DFT results

Formula  Space group  Case  Functional  Remark  Result  expt.
MgZn3Se3Te  P3m1, No. 156  -0.5% biaxial strain in the (11-20) plane  DFT-HSE06  -  calculated band gap 1.5 eV  -
NaBO2  I-42d  -  MACE-MPA-0 (machine-learned potential)  -  volume per atom 9 Å³ per atom  NaBO2 (R-3c): volume = 11.08 Å³/atom (diffraction)
BaInP  P3m1  -  PBEsol+D3(BJ)  -  volume per atom 29 Å³ per atom  -
ordered Sn0.125Ge0.625Si0.25  Cmm2, No. 35  -  DFT-PBEsol  without LO-TO splitting  ω_max(Γ) 374 cm⁻¹  -
TiAlO3  R-3  +0.5% biaxial strain in the (0001) plane  GAM  -  density of electronic states g(E) within roughly 0.2 eV on either side of the Fermi level 0.435 states/eV per atom; spin polarization around the Fermi energy 100 %; largest local spin magnetic moment μ_spin 0.889 μB  -
In2BiAs  I-42d, No. 122  -  PET-OMAD-S (machine-learned potential)  -  compression modulus 42 GPa  -
BaCaAg2Sn2  Imm2, No. 44  -  DFT-PBEsol  -  volume per atom 26 Å³ per atom  -
MgLaPtGe2  I-4m2, No. 119  -  DFT-r2SCAN  -  elastic modulus C33 169.2 GPa; elastic modulus C44 66.31 GPa; Poisson's ratio (Voigt–Reuss–Hill average) 0.259; polycrystalline longitudinal sound velocity 4.592 km/s; v_t (polycrystal) 2.618 km/s; elastic-constant Debye temperature T_D 318.8 K  -
CuBOSe  Cc, No. 9  at 6 GPa  DFT-PBEsol  -  calculated band gap 1.1 eV  -
LaIn2BiTe4  P2/m  +2.4% biaxial strain in the (001) plane  DFT-r2SCAN  without LO-TO splitting  ω_max(Γ) 127 cm⁻¹  -
Pd2AgZn  P4/mmm, No. 123  on the lattice of Au2AgZn  BLYP  doubtful  Fermi-surface average of v_F 9.670 10⁵ m/s  -
Sn2Pb3Si3  Cmm2, No. 35  -0.5% biaxial strain in the (001) plane  PBEsol+D3(BJ)  -  density of electronic states g(E) within roughly 0.2 eV on either side of the Fermi level 0.175 states/eV per atom  -
Sc4Sb3S  Cmmm  on the lattice of Sc4As3S  DFT-r2SCAN  without LO-TO splitting  ω_max(Γ) 336 cm⁻¹  -
AgSbF6  R-3, No. 148  -  AK13  -  relative permittivity ε_r (electronic contribution, averaged over directions) 2.101; static refractive index n(0) averaged over directions 1.450  -
WRuCu2  Ama2, No. 40  -  DFT-PBEsol  doubtful  density of electronic states g(E) within roughly 0.2 eV on either side of the Fermi level 0.660 states/eV per atom  -
ordered Al1.5Ga0.5Te3  P1, No. 1  -  DFT-r2SCAN  -  volume per atom 33 Å³ per atom  -
YPdP  P63/mmc  -  DFT-r2SCAN  -  enthalpy of formation -1.4 eV per atom  -
CuPtO3  R-3, No. 148  -  DFT-r2SCAN  -  calculated band gap 0.0 eV  -
Zn3AsBrCl2  Pm  -  DFT-PBEsol  -  effective mass of electrons 0.21 mₑ  -
AlCo2Ni  P4/mmm, No. 123  -  MACE-MPA-0 (machine-learned potential)  without LO-TO splitting  ω_max(Γ) 311 cm⁻¹  -
CaAgCl3  P-31m  -  r²SCAN+D4  -  relative permittivity ε_r (electronic contribution, averaged over directions) 3.084; static refractive index n(0) averaged over directions 1.756; birefringence Δn (n_e − n_o) -0.065  -
CaNiAgSi2  I-4m2, No. 119  on the lattice of CaNiCuSi2  DFT-HSE06  -  density of electronic states g(E) within roughly 0.2 eV on either side of the Fermi level 0.354 states/eV per atom  -
Pt3Au6ZnHg2  Cmm2, No. 35  +2% biaxial strain in the (100) plane  rev-vdW-DF2  -  density of electronic states g(E) within roughly 0.4 eV on either side of the Fermi level 0.331 states/eV per atom  -
Mn2CoZn  P4mm, No. 99  -1.5% biaxial strain in the (100) plane  DFT-r2SCAN  -  density of electronic states g(E) within roughly 0.2 eV on either side of the Fermi level 0.781 states/eV per atom; Fermi-surface average of v_F 2.586 10⁵ m/s; spin polarization around the Fermi energy -51.68 %; largest local spin magnetic moment μ_spin 3.916 μB; strain-induced change in total energy 2.482 meV per atom; mean in-plane normal stress in the tension-positive convention -1.747 GPa  -
Mg2CaBN3  P6_3/mmc, No. 194  -1.5% biaxial strain in the (0001) plane  DFT-r2SCAN  -  strain-induced change in total energy 3.992 meV per atom; mean in-plane normal stress in the tension-positive convention -3.086 GPa  -
PF5  P6_3/mmc, No. 194  -  r²SCAN+D3(BJ)  doubtful: two programs disagree under rVV10  volume per atom 13 Å³ per atom  -
YBiS2Se  P2/m, No. 10  -  rVV10  -  VRH shear modulus G 18.58 GPa; polycrystalline Young's modulus (Hill) 47.47 GPa; highest phonon frequency at q = 0 for the cell used in the calculation 258.3 cm⁻¹; ΔE_mix vs. R-3m Bi2S2Se and R-3m Y2S2Se 13.08 meV per atom; Poisson's ratio (Voigt–Reuss–Hill average) 0.278  -
Li2LaPd2  Fmmm, No. 69  -  DFT-HSE06  -  volume per atom 20 Å³ per atom  -
AgAl7  P-1, No. 2  -  EAM (force field)  -  volume per atom 17 Å³ per atom  -
In4SbAs3  Pm-3m  -  DFT (LDA)  -  volume per atom 23 Å³ per atom  -
Al6PSb5  P3m1, No. 156  -  TASK  -  calculated minimum direct band gap 1.326 eV  -
Lu2ScInO  P4/mmm, No. 123  -  DFT-r2SCAN  -  minimum optical phonon frequency ω_min at the Γ point (imaginary modes negative) 114.4 cm⁻¹  -